Simulation summary

With HSE06, we obtain for Al$_{17}$O$_{21}$N$_3$ (P1) a theoretical min. direct gap of 5.89 eV.
With HSE06, we obtain for Zn2Sc2O5 (R3m) a theoretical min. direct gap of 4.29 eV.
With HSE06, we obtain for LaNiB$_3$O$_7$ (Cmme) a theoretical min. direct gap of 5.16 eV and a theoretical energy gap including spin-orbit interaction of 5.08 eV.
Calculations on SiPN$_3$ (P2$_1$) with HSE06 yield a theoretical min. direct gap of 5.89 eV, a ρ$_{calc}$ of 3.00 g cm⁻³ and a decomposition energy (negative if stable) of 15 meV/atom.
With HSE06, we obtain for Cd$_2$Sn$_2$SbAs$_3$ (C2) a theoretical min. direct gap of 0.18 eV and a theoretical energy gap including spin-orbit interaction of 0.06 eV.
Calculations on 3C-SiC (F$\bar{4}$3m) with HSE06 yield a theoretical min. direct gap of 5.72 eV, a ρ$_{calc}$ of 3.24 g cm⁻³ and a decomposition energy (negative if stable) of -275 meV/atom. In experiments on it, the smallest direct gap is 6.0 eV (3C, 298 K) and the density is 3.21 g/cm³ (β (3C), 293 K).
Calculations on Pb$_2$ZrTiO$_6$ (I4mm) with HSE06 yield a theoretical min. direct gap of 3.87 eV and a theoretical energy gap including spin-orbit interaction of 3.12 eV.
With HSE06, we obtain for Na$_2$Pd$_3$O$_4$ (Immm) a theoretical min. direct gap of 2.01 eV.
With HSE06, we obtain for InSiO3 (P-31m) a theoretical min. direct gap of 4.35 eV.
With HSE06, we obtain for KAlO$_2$ (Fd$\bar{3}$m) a theoretical min. direct gap of 4.56 eV.
With HSE06, we obtain for Ca$_3$Bi$_2$Se$_6$ (R$\bar{3}$m) a theoretical min. direct gap of 1.51 eV and a theoretical energy gap including spin-orbit interaction of 0.77 eV.
With r2SCAN+U, we obtain for double perovskite WMnCa2O6 a theoretical min. direct gap of 2.27 eV.
Calculations on Ca$_3$SnTe$_4$ (P4/mmm) with r2SCANh yield a theoretical min. direct gap of 1.15 eV, a theoretical energy gap including spin-orbit interaction of 1.00 eV, a ρ$_{calc}$ of 4.77 g cm⁻³ and a decomposition energy (negative if stable) of 12 meV/atom.
Calculations on 6H-perovskite Ba$_3$MgSb$_2$O$_9$ with HSE06 yield a theoretical min. direct gap of 4.82 eV and a theoretical energy gap including spin-orbit interaction of 4.82 eV.
With HSE06, we obtain for MgCr2F12 (P-1) a theoretical min. direct gap of 2.84 eV.
With r2SCAN+rVV10, we obtain for AgZn2O(BO3) (P21/c) a theoretical min. direct gap of 1.52 eV.
With HSE06, we obtain for Zn$_2$TaN$_3$ (Cmc2$_1$) a theoretical min. direct gap of 3.57 eV and a theoretical energy gap including spin-orbit interaction of 3.48 eV. Measurements on Zn2TaN3 (alloy, P63mc) find a band gap of 2.4 eV (film, UV-Vis absorption).
With HSE06, we obtain for Rb$_2$PtTe$_2$ (Immm) a theoretical min. direct gap of 2.30 eV.
With HSE06, we obtain for K2NiF4-type Rb$_2$MgF$_4$ (I4/mmm) a theoretical min. direct gap of 8.88 eV.
Calculations on NaPb$_3$Cl$_7$ (Cmcm) with HSE06 yield a theoretical min. direct gap of 4.44 eV.
Calculations on Ca2PbO4 (Pbam) with HSE06 yield a theoretical min. direct gap of 3.13 eV, a theoretical energy gap including spin-orbit interaction of 2.88 eV, a ρ$_{calc}$ of 6.06 g cm⁻³ and a decomposition energy (negative if stable) of -34 meV/atom. When Ca2PbO4 (Pbam) is measured, the band gap is 2.94 eV (orthorhombic, powder).
Calculations on Sr$_2$FeN$_2$ (P$\bar{1}$) with r2SCAN yield a theoretical min. direct gap of 0.48 eV.
Calculations on TaTe2Cl6 (P-1) with HSE06 yield a theoretical min. direct gap of 1.26 eV.
Calculations on ordered MgTe$_{0.25}$Se$_{0.75}$ (R3m) with HSE06 yield a theoretical min. direct gap of 2.46 eV and a theoretical energy gap including spin-orbit interaction of 2.17 eV.
Calculations on MgZrO3 (R3c) with HSE06 yield a theoretical min. direct gap of 6.46 eV and a theoretical energy gap including spin-orbit interaction of 6.44 eV.
Calculations on BiGeTe$_3$ (P$\bar{3}$1m) with r2SCAN+D4 yield a theoretical min. direct gap of 0.61 eV.
With HSE06, we obtain for CuAs2O6 (C2/m) a theoretical min. direct gap of 3.69 eV.
With HSE06, we obtain for pyroxene-type BiGaO$_3$ a theoretical min. direct gap of 3.15 eV.
With HSE06, we obtain for Sm2Zr2O7 (Fd-3m) (remark: 4f levels left out) a theoretical min. direct gap of 4.88 eV.
Calculations on Ca$_3$AlSb$_3$ (Pnma) with HSE06 yield a theoretical min. direct gap of 0.77 eV. When it is measured, the band gap is 0.65 eV.
With HSE06, we obtain for ordered ZnTe$_{0.5}$Se$_{0.5}$ (R3m) a theoretical min. direct gap of 1.51 eV and a theoretical energy gap including spin-orbit interaction of 1.22 eV. Experimentally, ZnTe0.5Se0.5 (alloy, F-43m) has a band gap of 2.3 eV and a band gap of 2.12 eV.
Calculations on NaAgCl$_4$ (P2$_1$/c) with HSE06 yield a theoretical min. direct gap of 1.89 eV.